Calculated properties

Ge2 Mg1 O6 Sn1 in C2/c, (001) surface plane, d_slab = 8.0 Å / HISS / theoretical bandgap 4.1 eV
Nb5 Ta4 in P-3m1, (10-10) surface plane, d_slab = 4.0 Å / HSE06 / theoretical bandgap 0.0 eV
Al1 Co2 Fe2 in R-3m, (0001) surface plane, d_slab = 12.4 Å / PBEsol / theoretical bandgap 0.0 eV
Al4 Co3 Ru5 Ta4 in P-43m / HSE06 / theoretical bandgap 0.0 eV
Al3 Rh1 S6 in R-3, (11-20) surface plane, d_slab = 6.0 Å / PBEsol / theoretical bandgap 0.5 eV
Sb1 Zr2 in I4/mmm / r2SCAN+SOC / theoretical bandgap 0.0 eV
Cr2 O3, film with its surfaces parallel to the (010) planes, slab thickness of about 8 Å / PBEsol+DMFT (remark: not the ground state) / theoretical bandgap 1.9 eV
Br5 S1 Ta1 Tl2 in I4mm / TPSS / theoretical bandgap 1.6 eV
Ag1 Ga1 O2 in Pna2_1, (100) surface plane, d_slab = 10.9 Å / PBEsol / theoretical bandgap 0.2 eV [experiment: bulk Ag1 Ga1 O2 (Pna21): band gap 2.2 eV (powder)]
Fe1 Li1 O6 Sn2 in C2/c, (001) surface plane, d_slab = 11.0 Å / PBEsol (remark: not the ground state) / theoretical bandgap 0.5 eV
B-Ta2O5, (001) surface plane, d_slab = 13.4 Å / HSEsol / theoretical bandgap 4.2 eV [experiment: bulk Ta2O5 (phase not stated): band gap 3.9 eV]
Ag1 S1 Tl1 in Pnma, (010) surface plane, d_slab = 8.7 Å / HSE06 / theoretical bandgap 2.0 eV
Hf4 Mo1 Pd1 in P4/mmm, (110) surface plane, d_slab = 4.7 Å / HSE06 / theoretical bandgap 0.0 eV
Nb3 Pd1 S6 in R-3, (11-20) surface plane, d_slab = 8.7 Å / HSE06 / theoretical bandgap 0.0 eV
Eu1 Hg3 in P6_3/mmc, (0001) surface plane, d_slab = 10.1 Å / HSE06 (remark: not the ground state) / theoretical bandgap 0.0 eV
Al1 F6 K2, film with its surfaces parallel to the (10-10) planes, ≈10-Å-thick layer with the outermost K substituted by Rb, indices in the ordered crystal's lattice basis / LDA / theoretical bandgap 0.0 eV
Ca2 Cd1 I6 in C2/m, isolated sheet, 1L nanosheet / r2SCAN+D3(BJ) / theoretical bandgap 3.3 eV
Fe1 Hf1 Mg1 Sc1 in P4mm, (110) surface plane, d_slab = 8.6 Å / HSE12+SOC / theoretical bandgap 0.0 eV
Bi1 Sn1 Te3 in P-31m / HSE06 / theoretical bandgap 0.4 eV
Hf3 N1 Zr1 in Pm-3m / MS-B86bl / theoretical bandgap 0.0 eV
Cd6 Pb2 S3 Se4 Te1 in Fmm2 / HSE06 / theoretical bandgap 1.7 eV
Ba1 Nb2 O6 in C2/m / HISS / theoretical bandgap 5.8 eV [experiment: Ba1 Nb2 O6 (C2221): band gap 3.84 eV (powder, diffuse reflectance)]
BaMg2Te2S in Imm2 / RS-DDH / theoretical bandgap 2.0 eV
Cd1 Fr1 P1 in P4/nmm, (101) surface plane, d_slab = 8.0 Å / r2SCAN / theoretical bandgap 0.5 eV